Computed values

With DFT (HSE06), we obtain for FeVO₃ in No. 14 (start: HSE06) a band gap of the HSE06 run from which G0W0 starts of 1.55 eV.

Calculations on Li12MnO7 in C2 with r2SCAN+U yield a bulk modulus of 85 GPa.

With r2SCAN, we obtain for CoWN2 in P63/mmc a net moment of 0.0 μB per atom.

With r2SCAN+rVV10, we obtain for Cu₅GaO₃S in No. 164 a calculated least direct gap of 0.41 eV.

With r2SCAN, we obtain for the (010) surface of Cu7MnFe10O24 in C2/m an ionization potential of 5.3 eV.

Calculations on Mg₈VO₉ in No. 164 with r2SCAN yield a density of 3.84 g/cm³, an energy above competing phases of 4 meV/atom and a cohesive energy of 5.33 eV/atom.

Calculations on Cu₂ReCl₆ in No. 163 with r2SCAN+rVV10 yield a density of 4.48 g/cm³, an energy above competing phases of 34 meV/atom and a cohesive energy of 3.47 eV/atom.

With r2SCAN, we obtain for NiB in No. 194 an energy of formation of 0.0 eV per atom. As measured, NiB (Cmcm) has a formation enthalpy of -46 kJ/mol, or -0.2384 eV/atom (quoted from thermochemical reference data).

With r2SCAN, we obtain for V₃PdAu₂ in No. 59 an energy of formation of -0.1 eV per atom.

With r2SCAN+U, we obtain for BaLaMnF7 in P212121 (remark: the magnetic order is undecided) a largest atomic moment of 4.25 μB, a magnetisation of 0.40 T and a lead of parallel spins over the best other order of 0.0 meV per magnetic atom.

Calculations on VSnAs2 in C2/m with r2SCAN+rVV10 yield a density of 6.65 g/cm³, an energy above competing phases of 191 meV/atom, a cohesive energy of 3.82 eV/atom and a states at Fermi level of 0.36 per eV per atom.

With r2SCAN, we obtain for CsFeSiO4 in Pmc21 a density of 3.90 g/cm³ and a cohesive energy of 5.41 eV/atom.